triclinic CsRbBi₂H₂ in P1
functional: GGA-PBEsol
volume: 33.5 Å^3/atom

Nb3V3C4 in Amm2
functional: PET-MAD-S 1.6 (machine-learned potential)
volume: 10.8 Å^3/atom

SrPbSe2 in R-3m
functional: r²SCAN
volume: 30.4 Å^3/atom

tetragonal Ru₂CoNiAl₄ in I4/mmm
functional: GGA-PBEsol
volume: 12.4 Å^3/atom

trigonal NdAlGe₂ in P-3m1
functional: MACE-MPA-0 (machine-learned potential)
volume: 22.5 Å^3/atom

SrAg2Zn in R3m
functional: SevenNet-l3i5 (machine-learned potential)
volume: 24.8 Å^3/atom

hexagonal RbZnP in P6₃/mmc
functional: r2SCAN+D4
volume: 25.8 Å^3/atom

cubic SrIn₂O₄ in Fd-3m
functional: r²SCAN
volume: 15.2 Å^3/atom
experiment: SrIn2O4 (Pnma): volume 13.10 Å³/atom (diffraction)